Task: estimate the GGA-PBEsol result for intermetallic NbNi3 [P63/mmc, #194].
Answer: volume 11.9 Å³ per atom
Measurements on NbNi3 (Pmmn) find a volume of 12.32 Å³/atom (diffraction).

Task: estimate the r²SCAN result for La2Ni3PtSi3Ge [P-4m2, #115].
Answer: volume 16.8 Å³ per atom